Simulation summary

| Compound | Symmetry | Case | Method | Remark | Result | experimental value |
|---|---|---|---|---|---|---|
| Ge3SeTe2 | P3m1, no. 156 | - | r²SCAN | without LO-TO splitting | ω_max(Γ) 194 cm-1 | - |
| Rb2CaMgSb2 | P-4m2, no. 115 | - | HSE06 | - | computed bandgap energy 1.77 eV | - |
| LaCu2Al3 | P6/mmm, no. 191 | - | LDA | - | density of states within about 0.2 eV of the Fermi energy 0.312 states/eV per atom | - |
| AgIn4Sb | C2/m | - | HISS+SOC | - | density of states within about 0.2 eV of the Fermi energy 0.372 states/eV per atom | - |
| Hf2PbC | P63/mmc | -1.5% biaxial strain in the (0001) plane | HSE06 | - | density of states within about 0.2 eV of the Fermi energy 0.342 states/eV per atom; strain energy Es 8.270 meV per atom; avg. in-plane stress (+ = tension) -4.967 GPa | - |
| In5GaP4Sb2 | C222, no. 21 | - | r²SCAN | - | a-axis lattice constant 6.042 angstrom; b 18.13 angstrom; lattice parameter c 6.043 angstrom; crystal density 5.073 g cm⁻³; mean distance to the closest neighbouring atom 2.548 angstrom; P–neighbour distance averaged over the 4 closest atoms 2.548 angstrom | - |
| Fe2RuIn3 | P4/mmm, no. 123 | - | HSE06 | doubtful | volume per atom 17.2 Å3/atom | - |
| SiBiSe3 | P-31m | - | HSE06+D3(BJ) | - | heat of formation -0.46 eV/atom | - |
| CuS | P6_3mc, no. 186 | - | r²SCAN | - | lowest optical phonon frequency at Γ (imaginary shown as negative) 25.25 cm-1 | - |
| La2RuPd | Amm2, no. 38 | - | r2SCAN+D3(BJ) | - | density of states within about 0.2 eV of the Fermi energy 0.443 states/eV per atom; mean magnitude of the group velocity on the Fermi surface 4.126 10⁵ m/s | - |
| WCoIrRh | I-4m2, no. 119 | - | PET-OMat-S (machine-learned potential) | - | GH 147.3 GPa; polycrystalline Young's modulus (Hill) 372.8 GPa; elastic constant C11 382.3 GPa; elastic constant C12 186.7 GPa; elastic constant C13 205.2 GPa; elastic constant C33 431.9 GPa | - |
| BaTiF6 | R-3m | -1.2% uniaxial strain along [11-20] | r²SCAN | - | a-axis lattice constant 7.414 angstrom; lattice parameter c 7.235 angstrom; crystal density 4.365 g cm⁻³; mean distance to the closest neighbouring atom 1.980 angstrom; smallest first-neighbour distance of titanium 1.869 angstrom; maximum first-shell bond length around titanium 1.871 angstrom | unstrained BaTiF6 (R-3m): a = 7.368, c = 7.252 Å (single crystal, single-crystal X-ray diffraction) |